Computed values

Formula, Symmetry, Method, Formation energy [eV per atom], observed
rock-salt potassium fluoride, -, B3LYP, -2.94, formation enthalpy -567.3 kJ/mol (298 K)
Bi2Mo3O12, P21/c, MS2, -1.78, -
rutile chromium dioxide, "P42/mnm, No. 136", r²SCANh, -2.12, "formation enthalpy -598 kJ/mol, or -2.066 eV/atom (298 K)"
orthorhombic copper thiophosphate (Cu3PS4), "Pmn21, No. 31", LAK, -0.41, -
Co2VGa, Fm-3m, "PET-OMat (a learned potential that was trained on PBE), at its own relaxed structure and not DFT's", -0.31, "formation enthalpy -113 kJ/mol (at 298 K, by direct synthesis calorimetry)"
C-type gadolinia, -, HSE06 hybrid DFT, -3.56, formation enthalpy -1819.6 kJ/mol (298.15 K)
Ca3Fe2Si3O12, Ia-3d, PBE0, -2.81, "formation enthalpy -5778.1 kJ/mol (andradite, 298.15 K)"
monoclinic In1 K1 S2, "C2/c, No. 15", HSEsol, -1.08, -
alpha-Bi2O2(SeO3), "Aem2, No. 39", B3LYP, -1.11, "formation enthalpy -902.5 kJ/mol (298.15 K, determinations scatter widely, none recommended, solution calorimetry)"
vysotskite (PdS), P42/m, DFT (PBEsol), -0.44, formation enthalpy -0.389 eV/atom
cubic magnesium silicide (Mg2Si), "Fm-3m, No. 225", r²SCAN0, -0.22, formation enthalpy -67 kJ/mol
monoclinic WO2, P21/c, vdW-DF3-opt2, -2.12, formation enthalpy -590 kJ/mol (298 K)
Cs2CdSn3Se8, P212121, "r²SCAN+rVV10, corrected for spin-orbit coupling", -0.79, -
BGO (bismuth germanate), -, r2SCAN meta-GGA, -1.59, -
trigonal rubidium iron molybdate (RbFeMo2O8), "P-3m1, No. 164", HSEsol, -2.00, -
tetragonal potassium borohydride, -, HSEsol, -0.43, KBH4 (Fm-3m): formation enthalpy -227.4 kJ/mol (298 K)
orthorhombic C2 Co1 Lu1, "Amm2, No. 38", optB86b-vdW, -0.41, -
LaPd2As2, I4/mmm, r²SCAN+rVV10, -1.00, -
δ-MoN, P63mc, vdW-DF-cx, -0.63, MoN (phase not stated): formation enthalpy -17 kcal/mol
orthorhombic Ba3 Ge1 S5, "Pnma, No. 62", DFT (PBE), -1.62, -
orthorhombic Na1 O6 Sc1 Se2, "Pnma, No. 62", revPBE+D3, -1.70, -
Ca2ZnSi2O7, P-421m, PBE0, -2.87, -
defect chalcopyrite mercury indium selenide, -, HSEsol, -0.58, -
Mg3(BO3)2, Pnnm, HSEsol, -2.83, -
wittichenite (BiCu3S3), -, r²SCAN0, -0.40, "formation enthalpy -210 kJ/mol (at 298 K, by electromotive force measurements)"
alpha-Ce3Al, -, HSEsol, -0.31, formation enthalpy -22 kcal/mol (298 K)
monoclinic strontium selenate (SrSeO4), "P21/c, No. 14", r²SCAN0, -1.86, formation enthalpy -1142.6 kJ/mol (298 K)
orthorhombic indium(I) bromide (InBr), "Cmcm, No. 63", PBE+D3, -0.67, formation enthalpy -175.3 kJ/mol (298.15 K)
orthorhombic Bi2 I4 O13, "P212121, No. 19", r²SCAN+D4, -0.66, -
boron sulfide-I, -, optB86b-vdW, -0.43, "formation enthalpy -60.4 kcal/mol (298.15 K, crystalline)"
CsCl-type nitinol, -, "BEEF-vdW, with its ensemble's spread", -0.35, formation enthalpy -67 kJ/mol (B2)
monoclinic Nb2 O15 Pb2 Se4, "C2/c, No. 15", r²SCAN0, -1.56, -